Computed values

C40 CrSi$_{2}$ (P6$_{2}$22) by r²SCAN => cell volume per atom 12 A^3/atom [experiment: volume 12.02 Å³/atom (diffraction)]